{"compound": "CaSnN2", "space_group": "No. 166", "method": "HSE06 hybrid DFT", "calculated Eg [eV]": 2.8, "experiment": "band gap = 2.3 eV (UV-vis diffuse reflectance)"}
{"compound": "AuAlO2", "space_group": "No. 88", "method": "HSE06 hybrid DFT", "calculated direct gap Eg^dir [eV]": 1.28}
{"compound": "Mn2Fe2Co", "space_group": "No. 129", "method": "r2SCAN meta-GGA", "calculated Eg [eV]": 0.0}
{"compound": "Cs3Fe2Te4F", "space_group": "Imm2", "method": "r2SCAN+rVV10", "max. atomic moment [Bohr magnetons]": 3.43, "magnetic polarization J [T]": 0.00, "magnetic energy difference ΔE = E_other − EFM (lowest-energy other order) [meV per magnetic atom]": -370}
{"compound": "Tl2PtCl4", "space_group": "No. 123", "method": "HSE06 hybrid DFT", "calculated Eg [eV]": 2.6}
{"compound": "Ba2OTe", "space_group": "No. 129", "method": "HSEsol", "formation energy [eV/atom]": -2.4}
{"compound": "CsKSnI6", "space_group": "No. 82", "method": "r2SCAN+rVV10", "mass density [g/cc]": 4.59, "cohesive energy per atom [eV/atom]": 2.54}
{"compound": "SrY2Zn2Bi4", "space_group": "No. 194", "method": "r2SCAN meta-GGA", "magnetic moment per atom [Bohr magnetons per atom]": 0.0}
{"compound": "KMnCl3", "space_group": "No. 62", "method": "r2SCAN+U+rVV10", "mass density [g/cc]": 2.79, "energy relative to competing phases [meV/atom]": -28, "experiment": "KMnCl3 (tetragonal perovskite): density = 2.67 g/cm³ (flotation in toluene)"}
{"compound": "HfOsB2", "space_group": "No. 62", "method": "r2SCAN meta-GGA", "calculated Eg [eV]": 0.0}
{"compound": "SrCa2WO6", "space_group": "No. 146", "system": "compare: mixture", "method": "PBEsol against the same mixture", "PBEsol decomposition energy ΔE_decomp (compound minus competing-phase mixture) [meV/atom]": 33}
{"compound": "NbF3", "space_group": "Ibam", "method": "r2SCAN meta-GGA", "cell volume per atom [Å³ per atom]": 17}
{"compound": "Cs2AgICl6", "space_group": "No. 139", "method": "DD-r2SCANH with spin-orbit coupling", "calculated Eg [eV]": 1.3}
{"compound": "Rb2HgTe2", "space_group": "Ibam", "method": "r2SCAN+rVV10", "formation energy [eV/atom]": -0.9}
{"compound": "RbCr5Te2Se6", "space_group": "No. 12", "method": "r2SCAN fit to orders", "spin-wave bandwidth from exchange constants fitted to magnetic orderings [meV]": 84, "paramagnetic Curie temperature θp by total-energy mapping of magnetic orders [K]": 292, "Dsw (energy-mapping method) [meV Å²]": 101}
{"compound": "RhO(OH)", "space_group": "Pmn21", "method": "r2SCAN+rVV10", "formation energy [eV/atom]": -1.1}